formula  symmetry  system  method  remark  result  experiment
monoclinic BiPd₆As  #12  -  BLYP  -  density of states within about 0.4 eV of the Fermi level 0.609 states/eV per atom  -
tetragonal SnPb₄S₅  #87  -  r²SCAN+rVV10  -  formation energy -0.68 eV/atom  -
hexagonal In₂PdY₆  #189  zirconium at the yttrium position (ZrY) (14-fold site), 1 in 18  GGA-PBEsol  -  density of states within about 0.4 eV of the Fermi level 1.337 states/eV per atom  -
hexagonal Mo₃Ni₂O₈  #186  antimony at the molybdenum position (SbMo), 1 in 6  r²SCAN  doubtful  net spin moment of the cell 7 μB  -
tetragonal MnHf₄  #87  titanium at the hafnium position (TiHf), 1 in 20  HSE  -  density of states within about 0.4 eV of the Fermi level 0.673 states/eV per atom  -
HfCrAl4  Pmma  (001) surface, 19.7 Å film  HSE  doubtful: it includes the strain energy of another functional's geometry  surface energy 0.82 J/m2  -
tetragonal Bi₂Ni₂HfMg (110)  #122  8.7 Å film  optB88-vdW  doubtful: it includes the strain energy of another functional's geometry  surface energy 1.26 J/m2  -
CdMn2Br6  -  Se substituting for Br in a sheet, 1 in 24  HSE  doubtful: it includes the strain energy of another functional's geometry  substitution energy 2.15 eV  -
GdPd2In  Fm-3m  Hf substituting for Gd, 1 in 8  r²SCAN  -  substitution energy 0.14 eV  -
tetragonal Al₂AgTi (100)  #119  3.9 Å film  HSE12  -  work function 3.79 eV  -
Ba4CaZn  P4/mmm  -  AM05  -  density of states within about 0.2 eV of the Fermi level 1.225 states/eV per atom; elastic constant C11 44.28 GPa; elastic constant C12 5.75 GPa; elastic constant C13 17.93 GPa; elastic constant C33 22.99 GPa; elastic constant C44 13.49 GPa  -
LuAgTe2  P-421m  (100) surface, 10.3 Å film  HSE  -  calculated band gap 1.40 eV  -
tetragonal ZnCdI₄  #115  tellurium at the iodine position (TeI) (next to 2 Cd), 1 in 16  r²SCAN+D3(BJ)  -  net spin moment of the cell 1 μB; largest spin moment on one atom 0.527 μB  -
CdSnGePAs  P1  Te substituting for As, 1 in 7  r²SCAN  -  substitution energy 0.40 eV  -
LaFeCN  P4/nmm  (100) surface, 7.2 Å film  HSE  -  work function 2.56 eV  -
cubic niobium monoxide (NbO)  #221  -  r²SCAN  -  lattice constant a 4.217 Å; density 7.237 g/cm³; mean distance to the nearest neighbour 2.108 Å; shortest distance between two atoms 2.108 Å  a = 4.211 Å (cubic), density = 7.3 g/cm³ (cubic, theoretical density)
trigonal Sn₂Pb₃MgS₆  #156  silver at the lead position (AgPb) (site 1 of 3), 1 in 9  PET-OMAD-S (machine-learned potential)  -  substitution energy 0.88 eV  -
Y3O4Br  Cmcm  -  HSE  -  calculated widest gap near the Fermi level 5.818 eV; calculated gap between filled and empty levels 5.818 eV  -
monoclinic Bi₂PtNiO₈  #10  tin at the bismuth position (SnBi), 1 in 4  HSE  doubtful: it includes the strain energy of another functional's geometry  substitution energy -1.49 eV  -
Ba6NiCu  P-31c  -  HSE  -  density of states within about 0.4 eV of the Fermi level 0.784 states/eV per atom  -
orthorhombic cesium peroxide (CsO)  #64  -  r²SCAN+D4  -  volume 26.0 Å³/atom  CsO (Immm): volume = 26.11 Å³/atom (diffraction)
hexagonal AlCu₂Ti  #194  -  optPBE-vdW  -  density of states within about 0.2 eV of the Fermi level 0.450 states/eV per atom  -
monoclinic Cu₃Co (010)  #12  3.7 Å film  HISS  -  calculated band gap 0.00 eV  -
zircon-type scandium vanadate  #141  tungsten at the vanadium position (W_V), 1 in 6  r²SCAN-L  doubtful: it includes the strain energy of another functional's geometry  substitution energy 2.56 eV  -
tetragonal Pd₂SrSiAs  #107  neutral palladium self-interstitial (Pdᵢ), 25-atom cell  r²SCAN  -  density of states within about 0.4 eV of the Fermi level 0.428 states/eV per atom  -
Sr2NiF6  P-3m1  -  SCAN+rVV10  -  volume 12.4 Å³/atom  -
tetragonal MnSc₂Ge₂ (100)  #127  13.0 Å film  r²SCAN  not the ground state  work function 3.33 eV  -
monoclinic Sn₂NbS₄Se₂  #12  neutral selenium-site vacancy (VSe), 27-atom cell  r²SCAN+D3(BJ)  -  density of states within about 0.4 eV of the Fermi level 0.283 states/eV per atom  -
NaTeAsO5  P-1  -  HSE  -  onset of strong absorption (10 per μm) 4.875 eV; reflectance at 589 nm 8.329 %; refractive index at 589 nm 1.811; extinction coefficient at 589 nm 0.000; refractive index at 193 nm 2.083; extinction coefficient at 193 nm 0.560  -
monoclinic SnMgLi₂Se₃S  #7  -  GGA-PBEsol  -  formation energy -0.96 eV/atom  -
tetragonal Ag₄PdCa₅ (101)  #123  10.6 Å film  r²SCAN  -  density of states within about 0.2 eV of the Fermi level 0.530 states/eV per atom  -
monoclinic barium titanate (BaTiO₃)  #11  (001) facet, 18.9 Å film  vdW-DF2  -  ionization potential 5.59 eV  -